First-principles data

HfSiC₂(112̄0) slab (space group R3m), slab thickness = 5.0 Å / DFT-PBE (remark: doubtful: the gap is so narrow that the bands may be crossed or inverted) / calculated band gap 0.06 eV
Zn₃NiTiSiO₈ (space group R3m) / PBE+U / calculated band gap 3.11 eV
Mo2N (space group R-3m) / RPBE / calculated band gap 0.00 eV; vs expt.: Mo2N (phase not stated): band gap 0 eV (a metal, no gap)
Sb₂Te₃ (space group R3̄m), 2D form, 2L / PBEsol+D3(BJ) / calculated band gap 0.41 eV; vs expt.: bulk Sb2Te3 (rhombohedral, R-3m): band gap 0.3 eV
LaSi₂NbO₈(100) slab (space group I4̄m2), slab thickness = 3.5 Å / HSE06@PBE / calculated band gap 3.41 eV
In₂SiGeO₇ (space group Imma) / r2SCAN0 / calculated band gap 4.09 eV
Na₂CO₃ (space group P6₃/mmc) / HSE03 / calculated band gap 4.89 eV
3R-NbS2 (space group R3m), sheet, 2 layers / DFT-PBE / calculated band gap 0.00 eV; vs expt.: bulk NbS2 (P63/mmc): band gap 0 eV (a metal, no gap)
scandium aluminum nitride (Sc₃AlN₄) (space group R3̄m), (112̄0) slab, slab thickness = 7.8 Å / DFT-HSE06 / calculated band gap 1.28 eV
PdTeSe (space group P3m1), (11-20) surface, 9.8 Å film / rev-vdW-DF2 / calculated band gap 0.00 eV
GaTe (space group R3m) / HSE06@PBE / calculated band gap 0.48 eV; vs expt.: GaTe (monoclinic layered, C2/m): band gap 1.66 eV (photoluminescence)
tin cadmium fluoride (SnCd₂F₆) (space group I4/mmm), (100) slab, slab thickness = 5.9 Å / HSE06@PBE / calculated band gap 2.87 eV
chalcopyrite ZnSnAs₂(110) slab, slab thickness = 6.2 Å / DFT-HSE06 / calculated band gap 0.60 eV; vs expt.: bulk ZnSnAs2 (I-42d): band gap 0.7 eV (polycrystal, thermal gap from Arrhenius slope of high-temperature conductivity)
rutile MoO₂ (space group P4₂/mnm) / DFT (LDA) / calculated band gap 0.00 eV
nickel silicide (NiSi), thin film exposing the (001) face, ca. 14 Å thick, outermost nickel exchanged for cobalt / DFT-PBEsol / calculated band gap 0.00 eV
Mg2SnSiN4 (space group I-4), (100) surface, 4.7 Å film / DFT-PBEsol / calculated band gap 0.85 eV